Simulation summary

tantalum(II) oxide (space group Pm3̄m); DFT (r2SCAN); mean atomic volume 12.4 A^3/atom [experimental value: TaO (Fm-3m): volume 10.81 Å³/atom (diffraction)]
La₂LuAl (space group Cmcm); DFT (r2SCAN); mean atomic volume 28.8 A^3/atom
BaIr₂In₉ (space group P6/mmm); DFT-PBEsol; mean atomic volume 24.3 A^3/atom [experimental value: volume 24.16 Å³/atom (293 K, diffraction)]
BaCaTi₂O₆ (space group Amm2); DFT (r2SCAN); mean atomic volume 12.7 A^3/atom
Li2Zr5S8 (space group C2/m); DFT (r2SCAN); mean atomic volume 18.5 A^3/atom
TaO2(OH) (space group Ima2); r²SCAN+rVV10; mean atomic volume 12.1 A^3/atom
BaBeS2 (space group I-42d); DFT (r2SCAN); mean atomic volume 22.0 A^3/atom
Sr2Sn3Bi3 (space group R-3m); DFT (r2SCAN); mean atomic volume 30.6 A^3/atom